Simulation summary

HSE predicts that Sc2PSe (space group Pmmn) (+1.5% biaxial strain in the (001) plane) has an average volume per atom of 19.8 Å3/atom.
MACE-MPA-0 (machine-learned potential) gives HgGe2O5 (space group P-1) (remark: doubtful) an average volume per atom of 12.4 Å3/atom.
GGA-PBEsol predicts that calcium tin oxide (CaSnO3) (space group P4/mbm) has an average volume per atom of 12.6 Å3/atom. In experiments on CaSnO3 (Pm-3m), the volume is 10.97 Å³/atom (diffraction).
GGA-PBEsol gives LiSbO2 (space group P4/nmm) an average volume per atom of 13.0 Å3/atom.
GGA-PBEsol gives scheelite-type SrZnF4 (+1% biaxial strain in the (100) plane) an average volume per atom of 14.4 Å3/atom. In experiments on unstrained SrZnF4 (I41/a), the volume is 14.42 Å³/atom (diffraction).
SevenNet-l3i5 (machine-learned potential) predicts that intermetallic Ba2ZnBi2 (space group Ibam) has an average volume per atom of 38.9 Å3/atom. Experiment gives it a volume of 36.96 Å³/atom (200 K, diffraction).
PET-OMat-S (machine-learned potential) gives sodium titanium selenide (NaTiSe2) (space group C2/c) an average volume per atom of 25.8 Å3/atom.
MACE-MPA-0 (machine-learned potential) gives K2NiF4-type Ca2GeO4 an average volume per atom of 12.1 Å3/atom. Experiment gives Ca2GeO4 (Pnma) a volume of 14.46 Å³/atom (295 K, diffraction).
r²SCAN+D4 predicts that C10H10Br6IN2P (space group C2/m) (at 3 GPa) has an average volume per atom of 13.8 Å3/atom.
r²SCAN predicts that Na2Nb2SeS5 (space group Cm) has an average volume per atom of 20.0 Å3/atom.
rev-vdW-DF2 predicts that Sn5Si2C7 (space group R3m) has an average volume per atom of 14.5 Å3/atom.
DFT-LDA gives C3H3N3S3 (space group P-1) (at 2 GPa) (remark: doubtful: the cell isn't fully relaxed) an average volume per atom of 11.0 Å3/atom. As measured, C3H3N3S3 (P-1) at ambient pressure has a volume of 13.54 Å³/atom (173 K, diffraction).
rev-vdW-DF2 gives barium indium oxide (BaIn2O4) (space group I4/mmm) an average volume per atom of 15.0 Å3/atom. As measured, BaIn2O4 (P21/c) has a volume of 14.68 Å³/atom (diffraction).
PET-MAD-S 1.6 (machine-learned potential) predicts that K2NiF4-type Ba2ZrO4 has an average volume per atom of 16.9 Å3/atom. In experiments on it, the volume is 17.16 Å³/atom (diffraction).
PET-OMAD-S+D3(BJ) (machine-learned potential) gives C20H14N4 (space group P-1) an average volume per atom of 9.3 Å3/atom. Measurements on C20H14N4 (P-1) find a volume of 10.10 Å³/atom (150 K, diffraction).
r²SCAN predicts that calcium hydride (CaH2) (space group Fm-3m) has an average volume per atom of 13.3 Å3/atom. In the lab, CaH2 (Pnma) shows a volume of 12.23 Å³/atom (293 K, diffraction).